First-principles data

hexagonal scandium zirconium nitride ScZrN in #187, -0.75% biaxial strain parallel to (11-20) by PET-MAD-S 1.6 (machine-learned potential) (remark: without LO-TO splitting) → highest phonon wavenumber at q = 0 (without LO–TO splitting) 551 cm-1
tetragonal LiYSn2 intermetallic in #139 by HSE06 (remark: without LO-TO splitting) → highest phonon wavenumber at q = 0 (without LO–TO splitting) 270 cm-1
hexagonal Ti3AsN2 in #194 by MACE-MPA-0 (machine-learned potential) (remark: without LO-TO splitting) → highest phonon wavenumber at q = 0 (without LO–TO splitting) 533 cm-1
tetragonal CuTl3P2Te2 in #115 by r2SCAN (remark: without LO-TO splitting) → highest phonon wavenumber at q = 0 (without LO–TO splitting) 271 cm-1
rhombohedral Ti2IrAl3 intermetallic in #166 by HSE06 (remark: without LO-TO splitting) → highest phonon wavenumber at q = 0 (without LO–TO splitting) 554 cm-1
MoCo2Au2 in P-3m1 by PBEsol (remark: without LO-TO splitting) → highest phonon wavenumber at q = 0 (without LO–TO splitting) 240 cm-1
CaB2SiO6 in R-3 by PET-MAD-S 1.6 (machine-learned potential) (remark: without LO-TO splitting) → highest phonon wavenumber at q = 0 (without LO–TO splitting) 1243 cm-1
monoclinic titanium niobium selenide TiNbSe4 in #10 by rVV10 (remark: without LO-TO splitting) → highest phonon wavenumber at q = 0 (without LO–TO splitting) 288 cm-1
RuPt2Al4 in R-3m, -2% uniaxial strain along [0001] by r2SCAN (remark: without LO-TO splitting) → highest phonon wavenumber at q = 0 (without LO–TO splitting) 384 cm-1
orthorhombic Ge2Sn5Si in #35, +1.5% biaxial strain parallel to (001) by GFN1-xTB (tight binding) (remark: doubtful: it relaxed to a cell whose proportions differ from the given one's by over 8%; without LO-TO splitting) → highest phonon wavenumber at q = 0 (without LO–TO splitting) 366 cm-1
tetragonal calcium tungsten arsenide Ca3W2As6 in #139 by PET-OMat-S (machine-learned potential) (remark: without LO-TO splitting) → highest phonon wavenumber at q = 0 (without LO–TO splitting) 318 cm-1
tetragonal cesium gallium chloride Cs2GaCl5 in #107, with the lattice vectors of Cs2InCl5 by r2SCAN+D4 (remark: without LO-TO splitting) → highest phonon wavenumber at q = 0 (without LO–TO splitting) 343 cm-1
tetragonal Sc6CuAuIn4 intermetallic in #139, +3% (001) biaxial strain, out-of-plane dimension fixed by MACE-MPA-0 (machine-learned potential) (remark: without LO-TO splitting) → highest phonon wavenumber at q = 0 (without LO–TO splitting) 185 cm-1
cubic barium ruthenium thallium oxide Ba2RuTlO6 in #225 by MACE-MPA-0 (machine-learned potential) (remark: not the ground state; without LO-TO splitting) → highest phonon wavenumber at q = 0 (without LO–TO splitting) 627 cm-1
tetragonal CuO (cupric oxide) in #131, +4.5% biaxial strain parallel to (100) by vdW-DF-cx (remark: without LO-TO splitting) → highest phonon wavenumber at q = 0 (without LO–TO splitting) 467 cm-1; vs lab value: unstrained CuO (monoclinic tenorite, C2/c): highest zone-centre phonon 633.5 cm⁻¹ (powder, in situ Raman)
triclinic AgAuBr2Cl2 in #2, -4.5% biaxial strain parallel to (001) by r2SCAN+D3(BJ) (remark: without LO-TO splitting) → highest phonon wavenumber at q = 0 (without LO–TO splitting) 343 cm-1
tetragonal Ca2La4Sn2CN in #139 by PBEsol (remark: without LO-TO splitting) → highest phonon wavenumber at q = 0 (without LO–TO splitting) 400 cm-1
chalcopyrite magnesium silicon arsenide in #122 by PBEsol (remark: without LO-TO splitting) → highest phonon wavenumber at q = 0 (without LO–TO splitting) 389 cm-1
cubic copper platinum antimonide CuPtSb in #216 by PET-MAD-S 1.6 (machine-learned potential) (remark: without LO-TO splitting) → highest phonon wavenumber at q = 0 (without LO–TO splitting) 168 cm-1
cubic MgAg5 intermetallic in #216 by MACE-MPA-0 (machine-learned potential) (remark: without LO-TO splitting) → highest phonon wavenumber at q = 0 (without LO–TO splitting) 243 cm-1
hexagonal SnTe2 (tin ditelluride) in #194, with the lattice vectors of TiTe2 by LDA (remark: without LO-TO splitting) → highest phonon wavenumber at q = 0 (without LO–TO splitting) 154 cm-1
orthorhombic cesium gold iodide Cs3Au2I in #71, [001] axis strained uniaxially by -2% by HSE06 (remark: without LO-TO splitting) → highest phonon wavenumber at q = 0 (without LO–TO splitting) 71 cm-1
tetragonal Ba2SrNa intermetallic in #99 by PET-MAD-S 1.6 (machine-learned potential) (remark: without LO-TO splitting) → highest phonon wavenumber at q = 0 (without LO–TO splitting) 121 cm-1
tetragonal Zr3AgZn2 intermetallic in #123, +1.6% biaxial strain parallel to (001) by PBEsol (remark: without LO-TO splitting) → highest phonon wavenumber at q = 0 (without LO–TO splitting) 182 cm-1
Mg2HgGe in Fm-3m by PET-OMAD-S (machine-learned potential) (remark: without LO-TO splitting) → highest phonon wavenumber at q = 0 (without LO–TO splitting) 188 cm-1
rhombohedral CdAlSbS in #160 by LDA (remark: without LO-TO splitting) → highest phonon wavenumber at q = 0 (without LO–TO splitting) 410 cm-1
NbIr3 in Pm-3m, +0.75% biaxial strain in the (001) plane by HSE06 (remark: without LO-TO splitting) → highest phonon wavenumber at q = 0 (without LO–TO splitting) 179 cm-1
tetragonal tungsten trioxide in #130, ε = +3% along [110], all other strain components zero by PBEsol (remark: without LO-TO splitting) → highest phonon wavenumber at q = 0 (without LO–TO splitting) 1062 cm-1
rhombohedral MgLaAg2 intermetallic in #166 by r2SCAN (remark: without LO-TO splitting) → highest phonon wavenumber at q = 0 (without LO–TO splitting) 227 cm-1
triclinic Tl3Ga3SeS2Te3 in #1 by rVV10 (remark: without LO-TO splitting) → highest phonon wavenumber at q = 0 (without LO–TO splitting) 319 cm-1
rhombohedral In3GaSe2S2 in #160 by rVV10 (remark: without LO-TO splitting) → highest phonon wavenumber at q = 0 (without LO–TO splitting) 270 cm-1
tetragonal CuTe (copper monotelluride) in #136 by r2SCAN (remark: without LO-TO splitting) → highest phonon wavenumber at q = 0 (without LO–TO splitting) 207 cm-1